How well do first-principles methods describe C3H6ON2 (I41/a)?

Volume
- calculated, r²SCAN+rVV10: 7.67 Å³/atom
- measured: 7.97 Å³/atom (100 K, diffraction)